Computed values

MgAl4HfN6 (Cm) by hybrid DFT (HSE06) -> theoretical E_gap 4.91 eV
monoclinic TiZnAs2S8 (C2, monoclinic), 2D sheet, 2 layers by DFT (r2SCAN) -> theoretical E_gap 0.63 eV
tetragonal YVO4 (yttrium orthovanadate) (I41/amd, tetragonal), (100) slab, 7.1 Å film by PBE+U -> theoretical E_gap 3.28 eV; vs experimental value: bulk YVO4 (zircon, I41/amd): band gap 3.8 eV (single crystal, optical absorption and reflectance)
orthorhombic NiPt2Co (Pmmm, orthorhombic), (110) slab, 4.4 Å film by DFT-PBE -> theoretical E_gap 0.00 eV
CaPbTe2, (11-20) film, about 9 Å thick ({110} on the underlying cubic axes), with Se for the outermost Te by HSE06@PBE -> theoretical E_gap 2.06 eV
α-cristobalite SiO2 (P41212), (001) surface, 5.3 Å film by hybrid DFT (HSE06) -> theoretical E_gap 4.97 eV; vs experimental value: bulk SiO2 (amorphous): band gap 8.8 eV (photoconductivity threshold taken as the gap)
trigonal LiGaS2 (lithium thiogallate) (P3m1, trigonal), (11-20) slab, 11.4 Å film by PBE0@PBE -> theoretical E_gap 3.45 eV; vs experimental value: LiGaS2 (Pna21): optical gap 4.02 eV (at 80 K, from a Tauc plot of absorption, on a single crystal)
RuPt4, (001) film, about 14 Å thick ({110} on the underlying cubic axes), with Pd for the outermost Pt by DFT-PBEsol -> theoretical E_gap 0.00 eV
antifluorite Li2Se (Fm-3m) by GW (G0W0@PBE) -> theoretical E_gap 4.39 eV
Ta2O5 (Pmmn) by hybrid DFT (HSE06) -> theoretical E_gap 3.76 eV; vs experimental value: Ta2O5 (phase not stated): band gap 3.9 eV
monoclinic Pd2Se2TeS (P21, monoclinic) by DFT-PBEsol -> theoretical E_gap 0.67 eV
orthorhombic CdSb (cadmium antimonide) (Pbca, orthorhombic) by DFT (r2SCAN) -> theoretical E_gap 0.41 eV; vs experimental value: band gap 0.46 eV (298 K)
rhombohedral GaInSe2 (R3m, rhombohedral), 2D sheet, 3 layers by hybrid DFT (HSE06) -> theoretical E_gap 1.50 eV
SiGe (Pmma) by hybrid DFT (HSE06) -> theoretical E_gap 0.90 eV; vs experimental value: Si0.5Ge0.5 (alloy, amorphous): optical gap 1.43 eV (film, hydrogenated a-Si,Ge:H, about 50 at.% Ge, magnetron sputtered, Tauc plot)
tetragonal IrNa4O4 (I4/m, tetragonal), (001) slab, 9.5 Å film by DFT-PBE (remark: doubtful) -> theoretical E_gap 0.00 eV
cubic Hg3CdTe4 (P-43m, cubic) by PBE+D3(BJ) -> theoretical E_gap 0.00 eV
cubic OsSr2H6 (Fm-3m, cubic) by GW (G0W0@PBE) -> theoretical E_gap 3.87 eV
Sn2ZnO3 (C2/m) by DFT-PBEsol -> theoretical E_gap 1.32 eV
zinc-blende indium phosphide by DFT (r2SCAN) -> theoretical E_gap 1.03 eV; vs experimental value: band gap 1.42 eV (zincblende)
cubic PdTe2 (palladium ditelluride) (Pa-3, cubic), (111) slab, 7.6 Å film by DFT-PBEsol -> theoretical E_gap 0.00 eV; vs experimental value: bulk PdTe2 (C6, P-3m1): band gap 0 eV (a metal, no gap)
RuAl2 (I4/mmm) by RPBE -> theoretical E_gap 0.00 eV; vs experimental value: RuAl2 (Fddd): band gap 0.3 eV (polycrystal, 95% dense, Arrhenius fit of resistivity above 500 K)
orthorhombic Si2GeO6 (C222, orthorhombic) by DFT-PBEsol -> theoretical E_gap 4.41 eV
CaSb2 (calcium diantimonide), (010) slab, about 9 Å thick by DFT-PBE -> theoretical E_gap 0.00 eV
4H-silicon carbide, (10-10) slab, 5.3 Å film, hydrogen-capped by PBE+D3 -> theoretical E_gap 3.21 eV; vs experimental value: bulk SiC (4H, P63mc): band gap 3.23 eV (indirect)
monoclinic HfSSe (P2/m, monoclinic), 2D sheet, 1 layer by PBE+D3(BJ) -> theoretical E_gap 0.57 eV
rhombohedral Al4P3As (R3m, rhombohedral), (11-20) slab, 9.8 Å film by hybrid DFT (HSE06) -> theoretical E_gap 1.61 eV
monoclinic PtSnS2Se2 (Pm, monoclinic), 2D sheet, 2 layers by HSE06@PBE -> theoretical E_gap 1.52 eV
rhombohedral LiInS2 (lithium thioindate) (R3m, rhombohedral), (11-20) slab, 5.6 Å film by HSE06@PBE -> theoretical E_gap 3.20 eV; vs experimental value: bulk LiInS2 (orthorhombic wurtzite-type (beta-NaFeO2 type), Pna21): band gap 3.57 eV (single crystal, 300 K, optical absorption edge)
monoclinic BiSbTe3 (C2/m, monoclinic) by PBE+D3(BJ) (remark: doubtful: the gap is so narrow that the bands may be crossed or inverted) -> theoretical E_gap 0.06 eV
rhombohedral ZrMgN2 (R-3m, rhombohedral), (11-20) slab, 8.0 Å film by hybrid DFT (HSE06) -> theoretical E_gap 1.75 eV
monoclinic In3AlHg2Se8 (C2, monoclinic) by HSE06@PBE -> theoretical E_gap 1.56 eV
hcp Sc (P63/mmc), (0001) surface, 5.1 Å film by DFT (LDA) -> theoretical E_gap 0.00 eV; vs experimental value: bulk Sc (P63/mmc): band gap 0 eV (a metal, no gap)